DFT results

Task: estimate the hybrid DFT (HSE06) result for Cu2ZnSiO4 in I-42m.
Answer: calculated E_g 1.32 eV

Task: estimate the hybrid DFT (HSE06) result for NaLiBeS2 in P3m1, #156.
Answer: calculated E_g 4.23 eV

Q: What does hybrid DFT (HSE06) give for antifluorite dimagnesium germanide in Fm-3m, #225?
A: The calculated E_g is 0.51 eV.
When it is measured, the band gap is 0.55 eV (cubic).

Q: What does GW (G0W0@HSE06) give for Rb2CdOF2 in Immm?
A: The calculated E_g is 3.89 eV.

Q: What does DFT (r2SCAN) give for ordered In0.5Al1.5S3 in P31, #144?
A: The calculated E_g is 2.63 eV.

Task: estimate the r2SCAN+rVV10 result for ZnAl2GeSe6 in P2, #3.
Answer: calculated E_g 1.85 eV

Q: What does r2SCAN+rVV10 give for ScAlP2 in P3m1, #156?
A: The calculated E_g is 0.81 eV.

Q: What does DFT (r2SCAN) give for Ca2Co12P7 in P-6, #174?
A: The calculated E_g is 0.00 eV.

Q: What does GW (G0W0@r2SCAN) give for BF3·HF in P-1, #2?
A: The calculated E_g is 14.19 eV.

Task: estimate the r2SCAN+rVV10 result for ZnTe in Im-3.
Answer: calculated E_g 1.57 eV
Experimentally, ZnTe (F-43m) has a band gap of 2.26 eV.

Q: What does DFT (r2SCAN) give for AlTi4N3 in P63/mmc, #194?
A: The calculated E_g is 0.00 eV.
Experimentally, it has a band gap of 0 eV (a metal, no gap).

Task: estimate the r2SCAN+rVV10 result for AlNbMoO7 in Cm, #8.
Answer: calculated E_g 0.53 eV

Q: What does hybrid DFT (HSE06) give for RbF in I41/amd?
A: The calculated E_g is 7.64 eV.
As measured, RbF (rock salt, Fm-3m) has a band gap of 10.3 eV (mostly low-temperature values).

Task: estimate the DFT (r2SCAN) result for Ti2NiGe2 in P63/mmc.
Answer: calculated E_g 0.00 eV

Task: estimate the DFT (r2SCAN) result for CrSnS2 in R-3m.
Answer: calculated E_g 0.00 eV

Q: What does r2SCANh give for Na4TiO4 (sodium orthotitanate) in P-1, #2?
A: The calculated E_g is 4.80 eV.

Task: estimate the DFT (r2SCAN) result for BaSrIn2Se5 in Pbca.
Answer: calculated E_g 1.94 eV

Q: What does hybrid DFT (HSE06) give for NaAgSc2Se4 in R-3m?
A: The calculated E_g is 2.04 eV.

Task: estimate the hybrid DFT (HSE06) result for Al2IrO6 in P42/mnm, #136.
Answer: calculated E_g 0.99 eV

Q: What does hybrid DFT (HSE06) give for NiCm2HfAs2F4 in P3m1, #156?
A: The calculated E_g is 0.83 eV.

Task: estimate the hybrid DFT (HSE06) result for corundum-type Ti2O3 in R-3c.
Answer: calculated E_g 1.71 eV
Experimentally, Ti2O3 (R-3c) has a band gap of 0.1 eV.

Task: estimate the DFT (r2SCAN) result for V4Si in Cmmm, #65.
Answer: calculated E_g 0.00 eV

Task: estimate the hybrid DFT (HSE06) result for RbNaLiMn3P3 in P4mm, #99.
Answer: calculated E_g 1.53 eV

Q: What does DFT (r2SCAN) give for LiMnTe2 in P3m1?
A: The calculated E_g is 0.00 eV.